optB86b-vdW predicts that LaAgSb2 (P4/nmm, tetragonal) has a volume of 26 Å³ per atom.
vdW-DF-cx gives L12 CrPt3 (Pm-3m) a volume of 15 Å³ per atom. When it is measured, the volume is 14.52 Å³/atom (diffraction).
r2SCAN-L predicts that alpha-FeP4 (P21/c, monoclinic) has a volume of 15 Å³ per atom. As measured, FeP4 (C2221) has a volume of 14.13 Å³/atom (diffraction).
AM05 predicts that La2MgTiO6 (P21/c, monoclinic) has a volume of 12 Å³ per atom. In experiments on La2MgTiO6 (P21/c), the volume is 12.10 Å³/atom (diffraction).
PBE0 predicts that sulvanite Cu3NbSe4 (P-43m, cubic) has a volume of 24 Å³ per atom.
BEEF-vdW gives Na2In2GeSe6 (Cc) a volume of 31 Å³ per atom. When it is measured, the volume is 28.33 Å³/atom (293 K, diffraction).
B3LYP predicts that monoclinic ZrO2 (P21/c, monoclinic) has a volume of 12 Å³ per atom. As measured, it has a volume of 11.74 Å³/atom (diffraction).
BLYP predicts that In2Te3 (Imm2, orthorhombic) has a volume of 43 Å³ per atom. As measured, In2Te3 (F-43m) has a volume of 35.18 Å³/atom (diffraction).
MACE-MPA-0 (a learned potential that was trained on PBE), at its own relaxed structure and not DFT's gives otavite (CdCO3) a volume of 12 Å³ per atom. As measured, it has a volume of 11.39 Å³/atom (diffraction).
PBE predicts that cubic LiI has a volume of 27 Å³ per atom. In the lab, it shows a volume of 27.00 Å³/atom (diffraction).
vdW-DF3-opt2 gives Heusler Pd2ZrSn a volume of 18 Å³ per atom.
SCAN predicts that KB3O5 (P21/c, monoclinic) has a volume of 12 Å³ per atom.